ordered HfSn₀.₅Si₀.₅O₄ in I4̄m2 by HSE06 => theoretical largest spacing between adjacent energy levels near the Fermi level 5.313 eV, theoretical energy of the lowest unoccupied state relative to the highest occupied state 5.313 eV
HfO₂ in Pbca, substitutional phosphorus on the oxygen site (4-fold site), site fraction 1/32 by r2SCAN => cell parameter a 5.212 Å, b-axis length 5.393 Å, unit cell dimension c 10.16 Å, average nearest-neighbor distance at the 4-coordinate dopant site 2.471 Å, ΔV_atom/V_atom 3.017 %
InAlNSb in P3m1, (11-20) surface, 5.8 Å film by PBEsol => mean nearest-neighbour (NN) spacing 2.100 Å, distance between the top and bottom atomic planes of the slab 4.957 Å, minimum atomic pair distance r_min 1.797 Å
Ta₃PtS₈, 2D sheet by PBE => formation energy from the elements -0.78 eV/atom
ordered In₀.₅Ga₀.₅S₀.₅Se₀.₅ in R3m, 2D sheet, 1-layer slab by SevenNet-0+D3(BJ) (machine-learned potential) => energy of cleavage 0.29 J m⁻²
HfZr₄TiN₆ in Cm by r2SCAN+SOC => average DOS within approximately ±0.4 eV of the Fermi level 0.283 states/eV per atom
(001)-oriented β-MnO₂ surface in P4₂/mnm, 5.7 Å thick film by PBEsol (remark: not the ground state) => maximum local spin moment 2.772 μ_B, average DOS within approximately ±0.2 eV of the Fermi level 0.408 states/eV per atom, spin polarization ratio near the Fermi energy 72.62 %
Heusler TiFe₂Sn in Fm3̄m by PBEsol => cell parameter a 5.959 Å, density 8.737 g cm⁻³, mean nearest-neighbour (NN) spacing 2.580 Å, minimum atomic pair distance r_min 2.580 Å [measured: a = 6.074 Å (diffraction)]